Simulation summary

At the r²SCAN level, MgZn2-type HfMn2 shows a μ_spin(Mn) of 3.20 μ_B.
According to vdW-DF-cx, cementite (Fe3C) has an average volume per atom of 9.1 Å³ per atom. When it is measured, the volume is 9.69 Å³/atom (240 K, diffraction).
At the DD-RSH-CAM level, PrScO3 (Pnma) (on the r2SCAN structure) (remark: 4f levels left out) shows a calculated minimum direct energy gap of 7.38 eV. In the lab, PrScO3 (Pnma) shows a band gap of 4.74 eV.
According to AM05, LaCuOTe (P4/nmm) has a calculated E_gap of 1.08 eV. Experiment gives LaCuOTe (P4/nmm) a band gap of 2.4 eV (indirect).
At the optB86b-vdW level, HoRh (Pm-3m) shows a unit cell dimension a of 3.377 Å. In the lab, HoRh (Pm-3m) shows a = 3.377 Å (CsCl type, 298 K).
At the PBE0 level, ZnO (remark: the highest of several in any direction) shows a long-wavelength LO phonon frequency ω_LO of 588 cm⁻¹. In experiments on it, the zone-centre LO phonon is 72 meV, or 581 cm⁻¹ (approximate).
At the MS2 level, CsCl-type TlBr (Pm-3m) shows a longitudinal sound speed of 2.27 km/s, a S-wave velocity V_S of 1.18 km/s and a Debye temperature T_D of 125 K. Experimentally, it has a longitudinal speed of sound of 2.139 km/s (CsCl type, single crystal, 300 K, Hill average of single-crystal constants, ultrasonic pulse), a transverse speed of sound of 1.096 km/s (CsCl type, single crystal, 298 K, Hill average of single-crystal constants, ultrasonic pulse) and a Debye temperature of 116 K (cubic, single crystal).
At the SCAN level, La5Si3 (I4/mcm) shows a unit cell dimension a of 8.010 Å and a c-axis length of 14.020 Å. As measured, it has a = 7.95, c = 14.04 Å (Cr5B3 type).
According to vdW-DF2, YbIn3 (Pm-3m) has an average volume per atom of 29.1 Å³ per atom. When YbIn3 (Pm-3m) is measured, the volume is 24.51 Å³/atom (diffraction).
According to r2SCAN+D3, CrB-type PrNi has an E_f of -0.22 eV per atom. When it is measured, the formation enthalpy is -56.2 kJ/mol, or -0.291 eV/atom (CrB type).
According to vdW-DF-cx, bunsenite (NiO) has an incompressibility of 215 GPa. Measurements on it find a bulk modulus of 199 GPa (powder, high-pressure X-ray diffraction).
According to PBE+D3, CaCu5-type LaNi5 (P6/mmm) has a shear modulus of a randomly oriented polycrystal of 66.1 GPa, an aggregate Young's modulus of 173 GPa, a Poisson's ratio of a randomly oriented polycrystal of 0.306, a second-order elastic constant C11 of 223 GPa, a second-order elastic constant C12 of 115 GPa and a second-order elastic constant C13 of 94.1 GPa. Measurements on it find a shear modulus of 62.34 GPa (polycrystal, 0 K, resonant ultrasound), a Young's modulus of 162.8 GPa (0 K, resonant ultrasound), a Poisson's ratio of 0.31 (ultrasound), a C11 of 190 GPa (hexagonal), a C12 of 96.9 GPa (hexagonal) and a C13 of 84.8 GPa (hexagonal).
According to r2SCANh, tetragonal WSi2 (I4/mmm) has a second-order elastic constant C33 of 609 GPa, a second-order elastic constant C44 of 231 GPa and a second-order elastic constant C66 of 224 GPa. Experiment gives WSi2 (I4/mmm) a C33 of 552.3 GPa, a C44 of 211.6 GPa and a C66 of 217.5 GPa.
According to GGA-PBEsol, RuGa2 (Fddd) has an average volume per atom of 13.9 Å³ per atom.
According to PBE+D3, rock-salt SrSe (Fm-3m) has a high-frequency dielectric constant of 5.25. In the lab, it shows an electronic permittivity of 4.24.
According to HSE06+D3, MgO has a static ε_r of 9.0. Measurements on it find a static permittivity of 9.65 (periclase, at 1 MHz).
According to rev-vdW-DF2, Cs2ZnGe3Te8 (P212121) has an E_f of -0.39 eV per atom.
According to HSE06, siderite (FeCO3) (R-3c) (on the r2SCAN+rVV10 structure) (remark: on the structure from r²SCAN+rVV10, of the electrons alone, at long wavelengths) has an index of refraction (n) of 1.80 and a n_max − n_min of 0.228. Measurements on it find a refractive index of 1.79 (siderite, at 589 nm, mean of principal indices) and a size of the birefringence of 0.239 (siderite, at 589 nm).
At the PBE0 level, Ba5In4Te4S7 (Imm2) shows a calculated minimum direct energy gap of 2.73 eV. As measured, Ba5In4Te4S7 (Imm2) has a band gap of 2.13 eV (optical absorption edge).
According to r²SCAN, α-WB has an incompressibility of 362 GPa. Measurements on it find a bulk modulus of 381 GPa (powder, radial X-ray diffraction in a diamond anvil cell to 36 GPa).
According to SCAN, AgVO2(IO3)2 (Pccn) has a calculated minimum direct energy gap of 1.41 eV.
According to rev-vdW-DF2, V (Im-3m) has a shear modulus of a randomly oriented polycrystal of 27.6 GPa, an aggregate Young's modulus of 78.8 GPa, a Poisson's ratio of a randomly oriented polycrystal of 0.431, a second-order elastic constant C11 of 274 GPa, a second-order elastic constant C12 of 147 GPa and a second-order elastic constant C13 of 147 GPa. Experiment gives it a shear modulus of 46.7 GPa (A2), a Young's modulus of 130 GPa (bcc), a Poisson's ratio of 0.365 (bcc), a C11 of 230 GPa (single crystal, 298 K) and a C12 of 119 GPa (bcc).
At the LDA level, Ba2InSbSe5 (Cmc2_1) shows an E_f of -1.21 eV per atom.
At the MS2 level, CsCl-type HfRh shows an average volume per atom of 16.8 Å³ per atom. When HfRh (Pm-3m) is measured, the volume is 16.80 Å³/atom (diffraction).
At the HSEsol level, chalcopyrite CdSnP2 (I-42d) shows a calculated minimum direct energy gap of 1.20 eV. When it is measured, the band gap is 1.17 eV.
At the B3LYP level, scheelite-type SrMoO4 (I41/a) shows a unit cell dimension a of 5.472 Å and a c-axis length of 12.189 Å. Measurements on it find a = 5.36, c = 11.94 Å (scheelite).
According to PET-OMATPES (a learned potential that was trained on r2SCAN), at its own relaxed structure and not DFT's, K2CrO4 (Pnma) has an E_f of -2.17 eV per atom. In experiments on K2CrO4 (Pnma), the formation enthalpy is -1404 kJ/mol (298 K).
At the r2SCAN+rVV10 level, C14 ScOs2 shows an E_f of -0.39 eV per atom.
According to vdW-DF3-opt2, diamond (C) has an incompressibility of 441 GPa. As measured, it has a bulk modulus of 442 GPa (diamond, ultrasonic measurement).
According to GGA-PBEsol, SnP2S6 (R3) has a calculated minimum direct energy gap of 1.39 eV.
According to PBE+D3, MoI2 (Cmce) has a μ_spin(Mo) of 0.00 μ_B.
At the r2SCANh level, zircon-type DyVO4 shows a second-order elastic constant C33 of 340 GPa, a second-order elastic constant C44 of 51.5 GPa and a second-order elastic constant C66 of 18.5 GPa. Measurements on it find a C66 of 15 GPa.